Simulation summary

Crystal; Symmetry; measured; Method; Volume [Å³ per atom]
monoclinic MoPt2Se4Te2; C2/m; -; r2SCAN+rVV10; 23.3
petříčekite (copper diselenide); -; volume 19.43 Å³/atom (diffraction); r2SCAN; 19.6
tetragonal Li2Mg2SbAs; P4mm; -; LDA; 21.0
trigonal In5GaAs2Sb4; P3m1; -; PBEsol; 31.5